Computed values

In the lab, PbSe (Fm-3m) shows a volume of 28.67 Å³/atom (298 K, diffraction). Calculations on B1 PbSe with SCAN yield a volume of 29.1 Å³ per atom. Experimentally, SnSe (Fm-3m) has a volume of 27.27 Å³/atom (diffraction). With PBE, we obtain for NaCl-type SnSe a volume of 27.8 Å³ per atom. In the lab, Al (Fm-3m) shows a volume of 16.41 Å³/atom (diffraction). With PBE, we obtain for dhcp Al a volume of 16.5 Å³ per atom. In the lab, unstrained SrTiO3 (Pm-3m) shows a volume of 11.91 Å³/atom (diffraction). With rigid-ion Morse (force field), we obtain for SrTiO3 [P63/mmc] (+3.6% biaxial strain in the (0001) plane) a volume of 13.3 Å³ per atom. Calculations on Co6HfZr2Si6 [C2/m] with r²SCAN yield a volume of 13.2 Å³ per atom. Calculations on NaScHf2O6 [I-42m] (at 4 GPa) with CHGNet 0.3.0 (machine-learned potential) yield a volume of 12.2 Å³ per atom. Calculations on AlPb2NbO6 [I4mm] (ordered, space group Amm2, 100% unlike pairs) with SevenNet-0+D3(BJ) (machine-learned potential) yield a volume of 12.3 Å³ per atom. Calculations on Hf2Ti3C5 [R-3m] (biaxial ε∥ = +0.5%, (0001) plane) with PBE yield a volume of 11.2 Å³ per atom. With LDA, we obtain for Ba2F2ClI [P4mm] (-0.5% uniaxial strain along [110]) a volume of 24.4 Å³ per atom. In experiments on YAlGe (Cmcm), the volume is 20.31 Å³/atom (diffraction). With SevenNet-l3i5 (machine-learned potential), we obtain for YAlGe [I41md] a volume of 21.1 Å³ per atom. With PBEsol, we obtain for Hg2SSe [P3m1] (-1.2% biaxial strain in the (0001) plane) a volume of 26.9 Å³ per atom. With PBEsol, we obtain for RuIr [P-6m2] (biaxial ε∥ = +1%, (10-10) plane) a volume of 13.9 Å³ per atom. With PBE, we obtain for ZrNbF6 [Fm-3m] (biaxial ε∥ = +1.5%, (001) plane) a volume of 18.7 Å³ per atom. With PET-OMat-S (machine-learned potential), we obtain for In4PAs2Sb [Pmm2] (biaxial ε∥ = +1.2%, (001) plane) a volume of 30.7 Å³ per atom. Experimentally, unstrained SiC (24-layer polytype, R3m) has a volume of 10.37 Å³/atom (diffraction). With PET-OMat-S (machine-learned potential), we obtain for 24R-SiC (ε_[11-20] = -0.75%, uniaxial) a volume of 10.4 Å³ per atom. Experimentally, BAs (F-43m) has a volume of 13.63 Å³/atom (diffraction). With revTPSS, we obtain for w-BAs a volume of 13.7 Å³ per atom. Experiment gives GeSe (Pnma) a volume of 22.57 Å³/atom (diffraction). Calculations on rhombohedral GeSe with optB88-vdW yield a volume of 24.8 Å³ per atom. Calculations on Si5C4Ge [Imm2] (-1% uniaxial strain along [010]) with PET-OMat-S (machine-learned potential) yield a volume of 12.0 Å³ per atom. Calculations on NaH6TeO6F [R3] with SevenNet-0 (machine-learned potential) yield a volume of 9.7 Å³ per atom. Calculations on Tl2BiSbSe4 [C2/m] with PBEsol yield a volume of 28.1 Å³ per atom. With CHGNet 0.3.0+D3(BJ) (machine-learned potential), we obtain for WMoS4 [P-3m1] (biaxial ε∥ = -3%, (0001) plane) a volume of 17.0 Å³ per atom. In the lab, ZrGeO4 (I41/a) at ambient pressure shows a volume of 10.41 Å³/atom (diffraction). Calculations on ZrGeO4 [Cmmm] (pressure: 4.5 GPa) with PET-OMat-S (machine-learned potential) yield a volume of 11.2 Å³ per atom. With r²SCAN, we obtain for RbScTi2O6 [I-42m] (pressure: 10 GPa) a volume of 10.8 Å³ per atom. Calculations on BaPbZrNbO6 [P4mm] with SevenNet-0 (machine-learned potential) yield a volume of 14.7 Å³ per atom. When unstrained InGaO3 (P63/mmc) is measured, the volume is 11.42 Å³/atom (diffraction). Calculations on InGaO3 [R3c] (+4.5% uniaxial strain along [0001]) with PBEsol yield a volume of 11.3 Å³ per atom. With PBE+D3(BJ), we obtain for Mo2S3Se [P3m1] (biaxial ε∥ = -1.5%, (0001) plane) a volume of 17.4 Å³ per atom. With PET-OMat-S (machine-learned potential), we obtain for Ni4GeSi3 [R3] (biaxial ε∥ = -2%, (0001) plane) a volume of 11.7 Å³ per atom. With SevenNet-0 (machine-learned potential), we obtain for PbBi2SnO6 [R32] (at 6 GPa) a volume of 15.7 Å³ per atom. Calculations on HfSnS2Se2 [P3m1] (-2.4% biaxial strain in the (0001) plane) with PBE+D3(BJ) yield a volume of 22.7 Å³ per atom. In experiments on AlN (P63mc), the volume is 10.43 Å³/atom (diffraction). Calculations on layered hexagonal AlN with r2SCAN+D4 yield a volume of 9.6 Å³ per atom. With optB86b-vdW, we obtain for VWGe2Si2 [P4/mmm] (biaxial ε∥ = +2%, (001) plane) a volume of 14.6 Å³ per atom. With SevenNet-0 (machine-learned potential), we obtain for Sr2HfRuO6 [C2/m] a volume of 13.2 Å³ per atom.